antipolar orthorhombic HfO2, applied [001]–[010] shear of +3% by DFT (r2SCAN) => calculated direct band gap 4.985 eV [measured: unstrained HfO2 (monoclinic, P21/c): smallest direct gap = 5.61 eV (powder, 300 K, diffuse reflectance)]
orthorhombic Bi2GeO5 (space group Cmc2_1, #36), uniaxial [010] strain of -3.6%, laterally clamped by GAM => calculated direct band gap 2.886 eV [measured: Bi2GeO5 (orthorhombic, Cmc21): optical gap = 3.35 eV (powder, nanostructure, from absorption edge near 370 nm, nanosheet microflowers, UV-vis diffuse reflectance)]
rhombohedral Ti2SnSrO6 (space group R3, #146), with the lattice vectors of SrSnHf2O6 by G0W0+BSE => ground-state direct-exciton binding energy 0.473 eV, refractive index at 589 nm including excitonic effects 2.287
ZnS (space group P63mc), +2.4% uniaxial strain along [11-20] by DFT (r2SCAN) => effective mass of electrons 0.19 m_e [measured: unstrained ZnS (hexagonal (C6v)): electron mass = 0.28 m_e (single crystal)]
orthorhombic TiB (space group Pnma, #62) by DFT-PBEsol => volume per atom 10 Å³/atom [measured: volume = 10.67 Å³/atom (diffraction)]
trigonal Bi4Ag2Mg2Sr3 (space group P-3m1, #164) by PET-OMat-S (machine-learned potential) => formation energy from the elements -0.6 eV/atom
hexagonal W3NbSe6Te2 (space group P-6m2, #187) by rev-vdW-DF2 => volume per atom 22 Å³/atom
Hg2ZnTe3 (space group I4/mmm) by hybrid DFT (HSE06) => formation energy from the elements -0.1 eV/atom
PbCd2SSe2 (space group P3m1), on the lattice of PbGe2SSe2 by DFT-PBEsol (remark: doubtful: the gap is so narrow that the bands may be crossed or inverted) => calculated direct band gap 0.814 eV
La3Cu2Ge4 (space group C2/m) by MACE-MPA-0 (machine-learned potential) => Hill-averaged shear modulus G_H 42.77 GPa, E_VRH 106.0 GPa, Voigt-Reuss-Hill Poisson ratio ν_VRH 0.240, polycrystalline longitudinal sound velocity 4.304 km s⁻¹, transverse elastic wave velocity in the polycrystal 2.518 km s⁻¹, Debye temperature derived from elastic moduli 293.1 K
monoclinic Ga2SeSTe (space group Cc, #9) by mTASK => optical transition energy (median) 6.693 eV
monoclinic ordered MoS0.5Se1.5 (space group Cm, #8) by DFT (LDA) => calculated band gap E_g 0.0 eV
monoclinic Pb4SSe2Te (space group C2/m, #12), (001) biaxial strain, ε = -1.5% by DFT (r2SCAN) => cell length a 14.38 Å, unit cell dimension b 4.330 Å, length of lattice vector c 7.702 Å, D_calc 8.078 g cm⁻³, avg. NN distance r_NN 3.050 Å, shortest S–neighbor distance in the first coordination shell 3.003 Å
CaC2-type YC2, applied [100]–[001] shear of +1.8% by DFT (LDA) => N(E) within ~0.2 eV of E_F 0.259 states/eV per atom, average Fermi velocity 9.271 10⁵ m/s
monoclinic C20H8N2S4 (space group P2_1/c, #14), 0.5 GPa by rVV10 => volume per atom 11 Å³/atom [measured: C20H8N2S4 (P21/c) at ambient pressure: volume = 11.75 Å³/atom (173 K, diffraction)]
rock-salt BaS (space group Fm-3m, #225) by G0W0+BSE => refractive index at 589 nm including excitonic effects 2.248 [measured: refractive index = 2.155 (B1, rock salt, at 589 nm)]
trigonal Al3PAs2 (space group P-3m1, #164) by DFT (r2SCAN) => elastic stiffness constant C44 54.95 GPa, Voigt-Reuss-Hill Poisson ratio ν_VRH 0.287, polycrystalline longitudinal sound velocity 6.221 km s⁻¹, transverse elastic wave velocity in the polycrystal 3.399 km s⁻¹, Debye temperature derived from elastic moduli 435.1 K
CdI2-type SiS2 (space group P-3m1, #164), 2 GPa by HSE06+D3 => calculated direct band gap 2.902 eV, hole eff. mass (directional harmonic avg.) 0.458 m_e
monoclinic Ta2BaSe2S4 (space group Cm, #8), 2 GPa by evGW0@r2SCAN => calculated band gap E_g 2.0 eV
rhombohedral Ni4Fe3 (space group R3, #146) by DFT (r2SCAN) => cell length a 6.585 Å, length of lattice vector c 6.238 Å, D_calc 8.557 g cm⁻³, avg. NN distance r_NN 2.448 Å
triclinic C6H4F8N2O6 (space group P-1, #2), (100) biaxial strain, ε = +0.8% by evGW@r2SCAN => calculated direct band gap 10.53 eV
Ta4Os (space group I4/m) by DFT (r2SCAN) => elastic stiffness constant C33 372.3 GPa, elastic stiffness constant C44 101.2 GPa, Voigt-Reuss-Hill Poisson ratio ν_VRH 0.329, polycrystalline longitudinal sound velocity 4.535 km s⁻¹, transverse elastic wave velocity in the polycrystal 2.289 km s⁻¹, Debye temperature derived from elastic moduli 296.7 K
cubic CoNi (space group Pm-3m, #221) by DFT-PBEsol => N(E) within ~0.2 eV of E_F 1.766 states/eV per atom, average Fermi velocity 2.069 10⁵ m/s, DOS spin polarization near E_F -85.04 %, maximum local spin moment 1.743 μB [measured: CoNi (Fm-3m): ordered moment = 1.8 μB (for Co, neutron diffraction)]
Mn2SnGe (space group I4mm), +3% biaxial strain in the (001) plane, other dimensions held by DFT-PBEsol => N(E) within ~0.2 eV of E_F 0.765 states/eV per atom, average Fermi velocity 1.331 10⁵ m/s, E_strain 26.86 meV/atom, average in-plane stress (σ_xx + σ_yy)/2 (tensile > 0) 8.943 GPa